Computed values

Within r2SCAN+rVV10, Sn6Mg2Li2Na2B9N9Se16 in P-6m2, No. 187 is found to have a bulk modulus B of 56 GPa.

CePmN2 in R-3m was studied in DFT-r2SCAN, where its shear modulus of elasticity equals 92 GPa and its Young's modulus (Y) equals 225 GPa.

Within r2SCAN+rVV10, Na3HI2 in Cmcm, No. 63 (without spin polarization) is found to have a density of 3.18 g/cm^3 and an atomization energy per atom of 2.48 eV atom⁻¹.

SrCaNd2Ga2O8 in P21 was studied in DFT-r2SCAN, where its m*_DOS,e equals 0.72 m_0, its hole density-of-states effective mass equals 9.52 m_0, its ⟨m_h*⟩ (r²SCAN) equals 3.58 m_0, its closest approach in energy of the next band to the lowest conduction band in the vicinity of the CBM equals 0.12 eV, its effective electron mass m_n* in the direction of lowest mass equals 0.59 m_0 and its heaviest principal electron mass equals 1.01 m_0.

Within DFT-r2SCAN, the (0001) surface of Ni-Cu-Zn compound NiCu4Zn in P-6, No. 174 (remark: on the NiCuZn side of (0001), with the saddle 0.29 eV below the gas) is found to have a r²SCAN barrier height E_b for dissociative chemisorption of gaseous H2 of 0 eV.

lithium indium oxide in R-3m, No. 166 was studied in r2SCAN+rVV10, where its formation energy ΔE_cp relative to the most competing phases equals 18 meV/atom.

Within DFT-r2SCAN, LiSn4Se8 (lithium tin selenide) in F-43m, No. 216 is found to have a shear modulus of elasticity of 18 GPa and a Young's modulus (Y) of 46 GPa.

Li3FeAl2O6 (lithium iron aluminum oxide) in P43212, No. 96 was studied in r2SCAN+U (remark: the magnetic order is undecided), where its net magnetic moment μ equals 0.4 μB per atom.

Within DFT-r2SCAN, Zn2InTaO6 (zinc indium tantalum oxide) in R3, No. 146 is found to have a density of 7.62 g/cm^3, a formation energy ΔE_cp relative to the most competing phases of 49 meV/atom and an atomization energy per atom of 5.22 eV atom⁻¹.

A neutral vacancy on the oxygen sublattice in NaSr5Zn6O12 (sodium strontium zinc oxide) in P21, No. 4 (O-rich growth conditions) was studied in DFT-r2SCAN, where its ΔE_f equals 0.4 eV.

Ni-diopside (NiCaSi2O6) was studied in r2SCAN+U, where its computed E_g^dir equals 4.77 eV.

CuFeMo2O8 (copper iron molybdenum oxide) in C2/c, No. 15 was studied in r2SCAN+U, where its shear modulus of elasticity equals 28 GPa and its Young's modulus (Y) equals 71 GPa.

Within DFT-r2SCAN, Zr3NiSi3 in Pnma (no spin) is found to have a density of 5.30 g/cm^3, an atomization energy per atom of 5.78 eV atom⁻¹ and a DOS at E_F of 0.368 per eV per atom.

Within DFT-r2SCAN, the Ru2LaAsN (111) surface in Cmcm, No. 63 is found to have an E_surf of 1.4 J/m^2.

the Sc-Co-Ir compound Sc4CoIr in F-43m, No. 216 was studied in DFT-r2SCAN, where its formation energy from the elements equals -0.5 eV atom⁻¹.

Nb2GeB2 in Pmmn, No. 59 was studied in DFT-r2SCAN, where its volume equals 12 Å³ per atom.

Within DFT-r2SCAN, Mn3PdGe4 (manganese palladium germanide) in R3, No. 146 is found to have a density of 7.87 g/cm^3, an atomization energy per atom of 3.78 eV atom⁻¹ and a DOS at E_F of 0.481 per eV per atom.

CsNaSe2 (cesium sodium selenide) in Pmc21, No. 26 was studied in r2SCAN+rVV10, where its formation energy from the elements equals -1.0 eV atom⁻¹.

Zr3SiB5 in Cmcm, No. 63 was studied in DFT-r2SCAN, where its formation energy from the elements equals -0.9 eV atom⁻¹.

Within DFT-r2SCAN, the (010) surface of Ca2TaO4 (calcium tantalum oxide) in Pbca, No. 61 is found to have a VBM depth below vacuum of 3.5 eV.

Measurements on MgMo2O7 (P21/c) find a volume of 15.68 Å³/atom (diffraction). Within DFT-r2SCAN, magnesium dimolybdate in P21/c, No. 14 is found to have a volume of 16 Å³ per atom.

HZO in P212121, No. 19 was studied in a fit to the RPA's screening (on r2SCAN's bands), where its reciprocal screening length equals 1.46 Å⁻¹.

Within DFT-r2SCAN, Mg12KO10F5 in P4/mmm, No. 123 is found to have a net magnetic moment μ of 0.0 μB per atom.

Within DFT-r2SCAN, the (110) surface of CuZn2GaTe4 (copper zinc gallium telluride) in Pc, No. 7 is found to have an E_surf of 0.3 J/m^2.